Calculated properties

Calculations on Al₃MgSc₅ in P6₃/mcm, No. 193 with DFT-r2SCAN yield a modulus of elasticity in shear of 53 GPa and a Young's modulus of 127 GPa. Calculations on La₄Sb₃(321) in I-43d, No. 220 with DFT-r2SCAN yield a specific surface energy of 0.88 J m⁻². Calculations on the (131) surface of ScHf3S6 in C2/m with r2SCAN+rVV10 yield a specific surface energy of 0.77 J m⁻². With r2SCAN+rVV10, we obtain for Pt2HgBi in P-6m2 an equilibrium crystal shape (ECS) elongation of 1.38, an equilibrium crystal shape (ECS) flatness of 1, a Wulff area fraction of the main facet family of 37 %, an average surface energy of the equilibrium crystal shape of 1.136 J m⁻², an energy of formation for a particle 5 nanometres in size of 0.027 eV/atom and a particle sphericity from the Wulff construction of 0.95. Calculations on Er2O2Se in P-3m1 with the free ion's multiplets yield a μ_eff (free f ion, 300 K) of 9.6 μB. Calculations on Mo₃InSe₃ in P6₃/m, No. 176 with DFT-r2SCAN yield a net magnetization of 0.00 μ_B/atom. Calculations on the (101) surface of TaRh in P4/mmm with DFT-r2SCAN yield a WF of 4.42 eV. With r2SCAN+rVV10, we obtain for Sb₃Te(021) in Cmcm, No. 63 a specific surface energy of 0.33 J m⁻². Calculations on AgRuY₂ in P4/mmm, No. 123 with DFT-r2SCAN yield an equilibrium crystal shape (ECS) elongation of 1, an equilibrium crystal shape (ECS) flatness of 1.25, a Wulff area fraction of the main facet family of 29 %, an average surface energy of the equilibrium crystal shape of 1.23 J m⁻², an energy of formation for a particle 5 nanometres in size of -0.186 eV/atom and a particle sphericity from the Wulff construction of 0.95. With DFT-r2SCAN, we obtain for V₂Hf₂C₃ in R-3m, No. 166 an atomic volume of 11.9 Å3/atom. With DFT-r2SCAN, we obtain for the (0001) surface of LuBiO2 in R-3m a specific surface energy of 0.70 J m⁻². With DFT-r2SCAN, we obtain for InAsTe₃ in P2₁/m, No. 11 a net magnetization of 0.00 μ_B/atom. With r2SCAN+rVV10, we obtain for Y₂TeS₂ in Immm, No. 71 an atomic volume of 29.9 Å3/atom. Calculations on MnHfSi(112) in Pnma, No. 62 with DFT-r2SCAN yield a WF of 4.22 eV. With band alignment (HSE06, as a correction to r2SCAN+rVV10), we obtain for spinel In₂CdS₄(100) (remark: about 0.3 eV less on a face of like energy) a lowest carrier injection barrier from InP calculated with the HSE06 hybrid functional of -0.30 eV and a conduction-band discontinuity with respect to InP (HSE06 hybrid functional, lowest-energy surface) of -0.30 eV. Calculations on the (105) surface of LuNiGe2 in Immm with RPBE (remark: on (105), with the saddle 0.13 eV below the gas) yield a dissociative adsorption barrier of gas-phase H₂S (RPBE) of 0.00 eV. Calculations on alpha-LiFeO2-type InLiO₂ with the study of doping limits (r2SCAN+rVV10, against HSE06's band edges) yield an n-type dopability limit below the conduction-band minimum (CBM) of -0.01 eV and a VBM-referenced Fermi energy at the hole-doping limit of 1.26 eV. With DFT-r2SCAN, we obtain for Ru₂YSi in Cmcm, No. 63 an enthalpy of formation of -0.68 eV/atom. With DFT-r2SCAN, we obtain for Mg₂SeS in P-4m2, No. 115 an ion-clamped dielectric constant (r²SCAN) of 4.01. With DFT-r2SCAN, we obtain for SnSiO₃ in P2/c, No. 13 a theoretical density of 4.35 g/cm^3, a ΔE vs. competing phases of 38 meV atom⁻¹ and a crystal binding energy relative to isolated atoms of 5.63 eV/atom. Calculations on GaSr₂SbO₆ in I4/m, No. 87 with r2SCAN+rVV10 yield an atomic volume of 12.1 Å3/atom. Calculations on Li2SrTa2O7 in Cmcm with DFT-HSE06 yield a calculated min. direct gap of 3.85 eV and a bandgap calculated with spin–orbit coupling (SOC) of 3.84 eV. When it is measured, the optical gap is 3.9 eV (roughly, at an unstated temperature, by diffuse reflectance, on a powder). Calculations on Pb₂Rb₂Se₃ in P2₁/c, No. 14 with r2SCAN+rVV10 yield a modulus of elasticity in shear of 9 GPa and a Young's modulus of 23 GPa. Calculations on Ir₇FeSr₂₄O₄₈ in P-1, No. 2 with DFT-r2SCAN (remark: the magnetic order is undecided) yield a maximum local magnetic moment of 2.41 μB, a μ_0M_s of 0.00 T and an energetic preference for ferromagnetism over the lowest-lying alternative ordering of -13 meV per magnetic atom. Calculations on SnCdLi₂S₄(010) in Pmn2₁, No. 31 with r2SCAN+rVV10 yield a specific surface energy of 0.34 J m⁻². With r2SCAN+rVV10, we obtain for HoClF₂ in P4₂/mnm, No. 136 a theoretical density of 4.84 g/cm^3 and a ΔE vs. competing phases of 94 meV atom⁻¹. Calculations on Cd2TeSe in P-4m2 with DFT-r2SCAN yield a theoretical density of 5.61 g/cm^3, a ΔE vs. competing phases of 15 meV atom⁻¹ and a crystal binding energy relative to isolated atoms of 2.39 eV/atom. Calculations on D022-Mn3Ge in I4/mmm with DFT-r2SCAN yield a modulus of elasticity in shear of 43 GPa and a Young's modulus of 111 GPa. With HSEsol, we obtain for SnGe₂₆Te₂₇ in Fm-3m, No. 225 an enthalpy of formation of -0.05 eV/atom. Calculations on InPd₂Tb₂ in P4/mbm, No. 127 with DFT-r2SCAN yield a modulus of elasticity in shear of 35 GPa and a Young's modulus of 93 GPa. Calculations on the (01-12) surface of K3YV2O8 in P-3m1 with DFT-r2SCAN yield a specific surface energy of 0.53 J m⁻². Calculations on VTi₇Pb₈O₂₄ in Pm-3m, No. 221 with DFT-HSE06 yield a maximum local magnetic moment of 0.78 μB and a μ_0M_s of 0.00 T.